Computed values

LiFeF4 (space group I-4) by HSE06 → lowest q = 0 optical phonon frequency ν<sub>opt</sub> (minus sign if imaginary) 22.01 cm-1
NbTa<sub>3</sub> (space group P4/mmm, No. 123) by PBEsol → elastic stiffness coefficient c<sub>13</sub> 161.4 GPa, elastic stiffness coefficient c<sub>33</sub> 280.0 GPa, elastic stiffness coefficient c<sub>44</sub> 61.57 GPa, Voigt-Reuss-Hill Poisson ratio ν<sub>VRH</sub> 0.364, polycrystalline longitudinal sound velocity 4.343 km/s, S-wave velocity of the polycrystalline material 2.005 km/s
Sc2RuP (space group Amm2) by r²SCAN → density of states N(E) averaged over approximately E<sub>F</sub> ± 0.2 eV 0.575 states/eV per atom, average band velocity magnitude at E<sub>F</sub> 3.176 10⁵ m/s, ħω_p (directional average) 3.157 eV, ⟨ρλ⟩ (orientational average) 18.20 10⁻¹⁶ Ω m²
ScZrNi<sub>4</sub>Al<sub>2</sub> (space group P-6m2, No. 187) by r2SCAN+rVV10 → density of states N(E) averaged over approximately E<sub>F</sub> ± 0.2 eV 0.717 states/eV per atom
α-quartz silica, (0001)-plane biaxial strain: -2% by SCAN+rVV10 → atomic volume 11.9 Å³ per atom [experiment: unstrained SiO2 (P3121): volume 12.56 Å³/atom (diffraction)]
Pd<sub>2</sub>In<sub>3</sub> (space group P-3m1, No. 164), +1.2% [0001] uniaxial strain by optB88-vdW → atomic volume 20.7 Å³ per atom
CaTlO<sub>6</sub>I (space group P312, No. 149) by r²SCAN → lattice parameter along the a axis 5.474 Å, c-axis length 4.896 Å, D<sub>calc</sub> 6.107 g/cm³, average distance from each atom to its closest neighbor 1.988 Å
LaPbSbO<sub>6</sub> (space group P312, No. 149), 10 GPa by BLYP → calculated band gap 2.13 eV
Sr<sub>2</sub>YScPt<sub>4</sub>Zn<sub>2</sub> (space group C222, No. 21) by HSE06 → density of states N(E) averaged over approximately E<sub>F</sub> ± 0.2 eV 0.377 states/eV per atom
SrPbCl<sub>4</sub> (space group P4/mmm, No. 123) by r2SCAN-L → directionally averaged hole effective mass (harmonic mean) 1.443 mₑ
Hf7TiN4 (space group Imm2) by PET-MAD-S 1.6 (machine-learned potential) → ω<sub>max</sub>(Γ) of the simulation cell 585.1 cm-1
BeHgS<sub>2</sub> (space group R3m, No. 160) by WC → calculated band gap 0.80 eV
Mg<sub>4</sub>ZnS<sub>3</sub>Se<sub>2</sub> (space group R3m, No. 160) by PBEsol → atomic volume 23.2 Å³ per atom
V3In (space group Cmmm) by PBEsol → atomic volume 15.0 Å³ per atom
NaAu<sub>2</sub>AlF<sub>6</sub> (space group R-3, No. 148) by MS-B86bl → formation enthalpy -1.83 eV atom⁻¹
NaBiHf2O6 (space group Imm2) by HISS+SOC → calculated band gap 4.51 eV
NiB (space group Cmcm), +1.5% shear strain between [010] and [100] by r²SCAN → lowest q = 0 optical phonon frequency ν<sub>opt</sub> (minus sign if imaginary) 204.3 cm-1
Sb<sub>4</sub>Se<sub>4</sub>BrCl<sub>3</sub> (space group P3m1, No. 156), -1.2% [1-100] uniaxial strain by r2SCAN+D3(BJ) → atomic volume 28.5 Å³ per atom
SrPdGe<sub>3</sub> (space group Fmm2, No. 42) by SevenNet-l3i5 (machine-learned potential) → atomic volume 21.3 Å³ per atom
PtAuAg2 (space group P4mm) by r2SCAN+SOC → formation enthalpy -0.01 eV atom⁻¹
Ca<sub>2</sub>NiPdIn<sub>4</sub> (space group Amm2, No. 38) by r²SCAN → density of states N(E) averaged over approximately E<sub>F</sub> ± 0.2 eV 0.394 states/eV per atom
Hg<sub>3</sub>ZnSe<sub>4</sub> (space group R3m, No. 160), (11-20)-plane biaxial strain: +2% by Stillinger-Weber (force field) → lowest q = 0 optical phonon frequency ν<sub>opt</sub> (minus sign if imaginary) 30.90 cm-1
ZrPtAg (space group I4mm, No. 107) by PBEsol → atomic volume 17.6 Å³ per atom
KBrF6 (space group R-3) by rMS-RPBEl (remark: doubtful) → atomic volume 18.9 Å³ per atom